Calculated properties

tetragonal B2NP [I-42d], (110) plane strained biaxially by +0.5% by rVV10 => calculated band-gap energy 2.50 eV
antifluorite Li2Te [Fm-3m] by GW (G0W0 from PBE) => calculated band-gap energy 3.73 eV
trigonal SiC [P3m1] by DFT (PBEsol) => calculated band-gap energy 0.43 eV [experimental value: SiC (α, P63mc): band gap = 3.03 eV (0 K)]
rock-salt PbSe [Fm-3m] by GW (G0W0 from LDA) => calculated band-gap energy 0.39 eV [experimental value: band gap = 0.27 eV (approximate)]
tetragonal Al2AsSb [P-4m2], P = 1 GPa by GW (G0W0 from PBEsol) => calculated band-gap energy 1.25 eV
c-BN, -3% uniaxial strain parallel to [110] by GW (G0W0 from PBE) => calculated band-gap energy 5.77 eV [experimental value: unstrained BN (zincblende, F-43m): band gap = 6.4 eV (300 K, indirect)]
orthorhombic CdTe [Cmc21] by PBE+D3 => calculated band-gap energy 0.81 eV [experimental value: CdTe (F-43m): band gap = 1.45 eV (bulk)]
cubic ZnTe [F-43m] by GW (G0W0 from PBE) => calculated band-gap energy 2.28 eV [experimental value: band gap = 2.25 eV (cubic, 300 K)]
zinc-blende CdS, (111) plane strained biaxially by +2% by PBE0 => calculated band-gap energy 2.70 eV [experimental value: unstrained CdS (zincblende, F-43m): band gap = 2.4 eV (300 K, direct)]
zinc-blende AlAs [F-43m], +1.5% biaxial strain in the (110) plane, other dimensions held by DFT (PBE) => calculated band-gap energy 1.46 eV [experimental value: unstrained AlAs (F-43m): band gap = 2.16 eV]
orthorhombic BAs [Fmm2] by HSE06 hybrid DFT => calculated band-gap energy 0.38 eV [experimental value: BAs (F-43m): band gap = 1.8 eV (approximate value)]
antifluorite Rb2S, (110) plane strained biaxially by +2.4% by HSE06 hybrid DFT => calculated band-gap energy 2.92 eV
half-Heusler TiPtGe [F-43m] by PBEsol0 => calculated band-gap energy 2.46 eV
tetragonal AlB2P2As [I-4m2], +0.5% uniaxial strain parallel to [001] by r²SCAN+D4 => calculated band-gap energy 0.84 eV
rock-salt CaS [Fm-3m], (001) plane strained biaxially by +0.75% by DFT (PBEsol) => calculated band-gap energy 2.18 eV [experimental value: unstrained CaS (NaCl structure, Fm-3m): band gap = 4.43 eV (2 K, indirect, X-Gamma)]
tetragonal ZrSiO4 [I41/amd] by DFT (PBE) => calculated band-gap energy 4.51 eV [experimental value: band gap = 6.5 eV (body-centred tetragonal, approximate experimental value)]
tetragonal Ca2TeSe [P4/mmm] by PBE0 => calculated band-gap energy 3.21 eV
diamond cubic Si [Fd-3m] by DFT (PBEsol) => calculated band-gap energy 0.47 eV [experimental value: band gap = 1.11 eV (300 K)]
rhombohedral MgZnSe2 [R-3m], applied [11-20]–[0001] shear of +1.12% by HSE06@PBE => calculated band-gap energy 1.14 eV
MgZn2SSe2 [I-4m2] by HSE06@PBE => calculated band-gap energy 2.99 eV
GaAlN2 [P3m1] by AM05 => calculated band-gap energy 2.92 eV
B20 FeSi, P = 4 GPa by PBE0 (remark: doubtful) => calculated band-gap energy 1.84 eV [experimental value: FeSi (P213) at ambient pressure: band gap = 0.04 eV (approximate value, correlation-induced gap)]
zinc-blende AlP [F-43m], uniaxially strained by +2% along [111], zero transverse strain by WC => calculated band-gap energy 1.44 eV [experimental value: unstrained AlP (F-43m): band gap = 2.5 eV (300 K)]
LiNO3 [R-3c], +0.8% biaxial strain in the (0001) plane by HSE06@PBE => calculated band-gap energy 5.24 eV
wurtzite BP, (11-20) plane strained biaxially by +1.6% by GFN1-xTB (tight binding) => calculated band-gap energy 2.38 eV [experimental value: unstrained BP (zinc blende, F-43m): band gap = 2.0 eV]
kotulskite (PdTe) [P63/mmc], (0001) plane strained biaxially by +0.75% by r2SCAN meta-GGA => calculated band-gap energy 0.00 eV [experimental value: unstrained PdTe (P63/mmc): band gap = 0 eV (a metal, no gap)]
hexagonal Li2CuP [P63/mmc] by DFT (PBEsol) => calculated band-gap energy 0.00 eV
tetragonal NiCuAl [I4mm] by LAK => calculated band-gap energy 0.00 eV
cubic Ag2PtCl6 [Fm-3m] by SCAN => calculated band-gap energy 1.73 eV
CuAu-ordered GaAlAs2 [P-4m2] by HSE06@PBE => calculated band-gap energy 1.78 eV
LaAu2B2 [I4/mmm] by r²SCAN+rVV10 => calculated band-gap energy 0.00 eV
HfZrC2 [R-3m] by DFT (PBE) => calculated band-gap energy 0.00 eV